Simulation summary

crystal	space group	case	theory	remark	result	expt.
CsBH$_{2}$F$_{2}$	P-4m2	Pmm2 order with 0% unlike pairs	SevenNet-l3i5 (machine-learned potential)	-	E$_{f}$ -1.73 eV/atom	-
C$_{12}$H$_{11}$Cl$_{3}$CoN$_{6}$	P-1	-	r2SCAN+D3(BJ)	doubtful: two programs disagree under rVV10	lattice parameter a 6.673 Å	a = 6.717, b = 9.674, c = 12.513 Å (single crystal, 100 K, single-crystal X-ray diffraction, on the paper's own axes)
ε-TiO	-	-	RPA@r2SCAN	-	E$_{f}$ -2.71 eV/atom	TiO (phase not stated): formation enthalpy = -542.9 kJ/mol, or -2.813 eV/atom (298 K)
BaZnO$_{2}$	P4/nmm	-	LDA	-	E$_{f}$ -2.56 eV/atom	-
YSc$_{2}$In$_{2}$N$_{5}$	Imm2	-	r2SCAN	-	lattice parameter a 3.298 Å; unit-cell parameter b 4.679 Å; c-axis lattice parameter 16.33 Å; density 6.306 g/cm^3; mean nearest-neighbour distance 2.284 Å	-
Sr4Al5Sn	Amm2	on the lattice of Sr4Al5Ga	SevenNet-0 (machine-learned potential)	-	incompressibility 35 GPa	-
TiBrI$_{2}$	Ama2	+2% uniaxial strain along [010]	r2SCAN+D3(BJ)	-	maximum first-shell I–neighbour separation r$_{max}$ 2.795 Å; average strain perpendicular to the loading direction -0.237 %	-
Fr2TeCl6	Fm-3m	-	MGGAC	-	theoretical lowest direct band-gap energy E$_{dir}$ 3.501 eV	-